Computed values

At the DFT (PBE) level, O3-NaCrO2 (at 5 GPa) shows a maximum spin magnetic moment on a single atom of 2.834 Bohr magnetons.

At the PBE+U level, hexagonal Gd9W4Sb (space group P6_3/mmc) shows a maximum spin magnetic moment on a single atom of 7.120 Bohr magnetons.

According to DFT (r2SCAN), rhombohedral BiFeO3 (space group R3c) (at 2 GPa) has a maximum spin magnetic moment on a single atom of 3.948 Bohr magnetons. Experimentally, BiFeO3 (R3c) at ambient pressure has an ordered moment of 3.8 μB (for Fe, approximate).

According to DFT (r2SCAN), rhombohedral YCrO3 (space group R-3c) (-1.5% biaxial strain in the (0001) plane, other dimensions held) has a maximum spin magnetic moment on a single atom of 2.735 Bohr magnetons. In experiments on unstrained YCrO3 (Pnma), the ordered moment is 2.96 μB (for Cr, 4.2 K).

According to DFT (r2SCAN), MgCoO2 (space group R-3m) has a maximum spin magnetic moment on a single atom of 2.571 Bohr magnetons.

According to DFT (PBE), cubic Ta4Fe2C (space group Fd-3m) has a maximum spin magnetic moment on a single atom of 1.300 Bohr magnetons.

At the PBE+D3(BJ)+U level, EuIn2As2 (space group P63/mmc) (+2% uniaxial strain along [1-100]) shows a maximum spin magnetic moment on a single atom of 6.729 Bohr magnetons.

At the DFT (PBEsol) level, Hf2NbVO8 (space group Cmm2) shows a maximum spin magnetic moment on a single atom of 1.675 Bohr magnetons.

At the DFT (PBE) level, rhombohedral YBiCr2O6 (space group R3) (+2.4% biaxial strain in the (0001) plane) shows a maximum spin magnetic moment on a single atom of 2.715 Bohr magnetons, a ΔE vs. the undeformed cell of 9.560 meV atom⁻¹ and a direction-averaged in-plane stress σip (positive for tension) of 5.111 GPa.

At the hybrid DFT (HSE06) level, MoFe2Al (space group Fm-3m) (remark: not the ground state; doubtful) shows a maximum spin magnetic moment on a single atom of 0.919 Bohr magnetons.

According to DFT (PBE), Ta2VCrNi2 (space group Amm2) has a maximum spin magnetic moment on a single atom of 0.000 Bohr magnetons.

At the DFT (PBEsol) level, rhombohedral Li2NbOsO6 (space group R-3) (remark: doubtful) shows a maximum spin magnetic moment on a single atom of 1.198 Bohr magnetons.

According to DFT (PBEsol), HgMnTe2 (space group Cm) (on the lattice of CdMnTe2) has a maximum spin magnetic moment on a single atom of 4.086 Bohr magnetons.

According to DFT (PBE), cubic ScNiBi (space group F-43m) (on the lattice of ScNiSb) has a maximum spin magnetic moment on a single atom of 0.000 Bohr magnetons.

At the DFT (PBEsol) level, tetragonal La2ScFeO6 (space group P4/mmm) (at 5 GPa) (remark: doubtful) shows a maximum spin magnetic moment on a single atom of 1.774 Bohr magnetons.

According to DFT (r2SCAN), orthorhombic Fe6Cd4SbO12 (space group Fmm2) has a maximum spin magnetic moment on a single atom of 3.940 Bohr magnetons.

At the DFT (PBE) level, La2Ni5B2 (space group R-3m) shows a maximum spin magnetic moment on a single atom of 0.000 Bohr magnetons.

At the DFT (r2SCAN) level, orthorhombic RbFeCrF6 (space group Imma) shows a maximum spin magnetic moment on a single atom of 3.730 Bohr magnetons.

At the DFT (r2SCAN) level, rhombohedral CrFe3O6 (space group R3) shows a maximum spin magnetic moment on a single atom of 4.040 Bohr magnetons.

At the hybrid DFT (HSE06) level, CdCl2-type NiCl2 (space group R-3m) (+2% biaxial strain in the (0001) plane, other dimensions held) shows a maximum spin magnetic moment on a single atom of 1.647 Bohr magnetons. Measurements on unstrained NiCl2 (R-3m) find an ordered moment of 2.11 μB (for Ni).

According to PBE+U, LiCu2CrO3 (space group P42/mnm) has a maximum spin magnetic moment on a single atom of 3.450 Bohr magnetons.

At the DFT (r2SCAN) level, monoclinic CrHfF7 (space group P2_1) shows a maximum spin magnetic moment on a single atom of 2.870 Bohr magnetons.

At the DFT (r2SCAN) level, orthorhombic CaTlVO4 (space group P2_12_12_1) shows a maximum spin magnetic moment on a single atom of 0.000 Bohr magnetons.

According to PBE0, alpha-quartz-type FePO4 (space group P3121) (-0.5% biaxial strain in the (11-20) plane) (remark: not the ground state) has a maximum spin magnetic moment on a single atom of 4.205 Bohr magnetons. Measurements on FePO4 (Pnma) find an ordered moment of 4.15 μB (for Fe, at 2 K, by neutron diffraction, on a powder).